Compound; Symmetry; Case; expt.; Method; Remark; Result
N2OZr2; I4/mmm; +3% (100) biaxial strain; -; LDA; doubtful; hole mass (harmonic mean over directions) 0.796 m_e
Ba2O6TeZn; R-3m; -; -; mBJ; doubtful; hole mass (harmonic mean over directions) 2.063 m_e
S3Zr; Cmcm; uniaxial strain ε = +0.5% along [001]; unstrained S3Zr (P21/m): hole mass = 0.49 m_e (along a, nano-ARPES); r2SCAN+D3(BJ); doubtful; hole mass (harmonic mean over directions) 2.241 m_e
4H-CGe; P63mc; uniaxial strain ε = -1.5% along [0001]; -; r2SCAN+D3(BJ)-ATM; -; "hole mass (harmonic mean over directions) 0.400 m_e; energy relative to the unstrained cell 4.161 meV/atom; uniaxial stress, positive in tension -7.441 GPa"
CdHgS2; Pna21; -1.5% (001) biaxial strain; -; r²SCAN; -; "hole mass (harmonic mean over directions) 0.246 m_e; energy relative to the unstrained cell 3.298 meV/atom; mean in-plane stress, positive in tension -1.367 GPa"
AgI6Na; P-1; +1.5% (001) biaxial strain; -; r²SCAN; doubtful; hole mass (harmonic mean over directions) 0.390 m_e
C5H4N2O3S2; P-1; under 1 GPa; -; HISS; doubtful; hole mass (harmonic mean over directions) 1.702 m_e
H3O4P; Cm; under 4 GPa; -; mTASK; doubtful; hole mass (harmonic mean over directions) 3.001 m_e
O8Si3Ti; P2/m; +0.5% (001) biaxial strain; -; optB86b-vdW; -; hole mass (harmonic mean over directions) 1.551 m_e
BiC3LuN6; R3; +1% (0001) biaxial strain; -; HLE16; doubtful; hole mass (harmonic mean over directions) 2.492 m_e
AuInS2; P42/m; -; -; LAK; doubtful; hole mass (harmonic mean over directions) 1.576 m_e
RbHgTlCl6; P312; on the lattice of CsHgTlCl6; -; BLYP; doubtful; hole mass (harmonic mean over directions) 4.934 m_e
Pt4S10Sn; C2/m; under 1.5 GPa; -; rev-vdW-DF2; -; hole mass (harmonic mean over directions) 0.682 m_e
O2Si; P212121; +0.5% (001) biaxial strain; -; PBEsol; -; "hole mass (harmonic mean over directions) 1.760 m_e; energy relative to the unstrained cell -0.095 meV/atom; mean in-plane stress, positive in tension 0.197 GPa"
AtIn; Fm-3m; -; -; LAK; -; hole mass (harmonic mean over directions) 0.274 m_e
Ag2O6PV; C2/m; -; -; r²SCAN; doubtful; hole mass (harmonic mean over directions) 4.010 m_e
zincblende CdS; F-43m; uniaxial strain ε = +1% along [110]; unstrained CdS (P63mc): hole mass = 0.8 m_e (density-of-states); LDA; -; "hole mass (harmonic mean over directions) 0.271 m_e; energy relative to the unstrained cell 0.381 meV/atom; uniaxial stress, positive in tension 0.524 GPa"
TeZn; P6422; -3% (10-10) biaxial strain; unstrained TeZn (zincblende, F-43m): hole mass = 0.68 m_e (300 K); r²SCAN; -; "hole mass (harmonic mean over directions) 0.186 m_e; energy relative to the unstrained cell 17.28 meV/atom; mean in-plane stress, positive in tension -3.581 GPa"
MgB4; Pnma; +2.4% biaxial strain in the (001) plane; -; PBEsol; doubtful: the gap is so narrow that the bands may be inverted; hole mass (harmonic mean over directions) 0.174 m_e
O4Ru; C2/c; +2% equibiaxial strain in (001), other strain components zero; -; rev-vdW-DF2; doubtful; hole mass (harmonic mean over directions) 3.079 m_e
C6H8N2O2; P21/c; +1.2% biaxial strain in the (001) plane; -; r2SCAN+D4; -; hole mass (harmonic mean over directions) 2.953 m_e
CdPb4STe6Zn2; Cm; in the unit cell of Zn2CdHg4STe6; -; PBEsol; -; hole mass (harmonic mean over directions) 0.579 m_e
CdMgO6Zn4; Cm; -; -; PBEsol; -; hole mass (harmonic mean over directions) 0.488 m_e
orthorhombic perovskite BaO3Ti; -; strained +4.5% in shear between [010] and [100]; -; r²SCAN; doubtful; hole mass (harmonic mean over directions) 1.276 m_e